First-principles data

Task: estimate the HSE result for Mg2Ga3AlN4 [P3m1].
Answer: calculated energy gap 2.52 eV

Task: estimate the r²SCAN+rVV10 result for AgBr<sub>5</sub>Cl<sub>4</sub> [I4/m, tetragonal].
Answer: calculated energy gap 1.34 eV

Task: estimate the HSE result for Cd<sub>2</sub>TeI<sub>2</sub> [I-4m2, tetragonal].
Answer: calculated energy gap 2.44 eV

Q: What does DD-r²SCANH with spin-orbit coupling give for RbSr(CO<sub>3</sub>)F [P-6m2, hexagonal]?
A: The calculated energy gap is 8.66 eV.

Q: What does HSE give for KCO<sub>2</sub>(NO<sub>3</sub>) [P1, triclinic]?
A: The calculated energy gap is 5.51 eV.

Q: What does HSE give for Sr<sub>2</sub>AgBiSe<sub>4</sub> [Cmmm, orthorhombic]?
A: The calculated energy gap is 1.07 eV.

Task: estimate the DD-r²SCANH with spin-orbit coupling result for β-CuSCN [P6<sub>3</sub>mc, hexagonal].
Answer: calculated energy gap 3.78 eV
As measured, it has a band gap of 3.6 eV.

Q: What does G0W0 with spin-orbit coupling give for Mg<sub>2</sub>InSbO<sub>6</sub> [R3, rhombohedral]?
A: The calculated energy gap is 4.79 eV.

Q: What does HSE give for Cs<sub>2</sub>SbI<sub>5</sub> [P4/mmm, tetragonal]?
A: The calculated energy gap is 0.48 eV.

Task: estimate the r²SCAN result for CoSc7Cl12 [R-3].
Answer: calculated energy gap 0.23 eV

Q: What does HSE give for MgBe<sub>2</sub>Cl<sub>6</sub> [C2/m, monoclinic]?
A: The calculated energy gap is 7.26 eV.

Task: estimate the HSE result for LiRaF3 [P4/nmm].
Answer: calculated energy gap 8.46 eV

Q: What does optB86b-vdW give for TeI [Cm, monoclinic]?
A: The calculated energy gap is 0.62 eV.
Experiment gives TeI (P-1) a band gap of 1.1 eV (300 K, thermal activation).

Q: What does r²SCAN give for Li<sub>3</sub>Be<sub>2</sub>GeSi [R3m, rhombohedral]?
A: The calculated energy gap is 0.00 eV.

Q: What does vdW-DF-cx give for SnTaS<sub>2</sub> [P6<sub>3</sub>/mmc, hexagonal]?
A: The calculated energy gap is 0.00 eV.
Measurements on it find a band gap of 0 eV (a metal, no gap).

Q: What does HSE06+D3 give for LuTeCl [Pmmn]?
A: The calculated energy gap is 1.71 eV.